DFT results

- Hf2OsPtSb2 (I-42d): HSE06 calculated band gap 1.5 eV
- clinopyroxene-type LiO$_3$V: HSE06 calculated band gap 4.7 eV; vs observed: band gap = 3.1 eV (powder, 295 K, diffuse reflectance)